DFT results

| crystal | space group | system | theory | volume per atom [Å³ per atom] | observed |
|---|---|---|---|---|---|
| Nb | Im-3m | at 8 GPa | PET-OMAD-S (machine-learned potential) | 16.7 | Nb (Im-3m) at ambient pressure: volume 18.07 Å³/atom (diffraction) |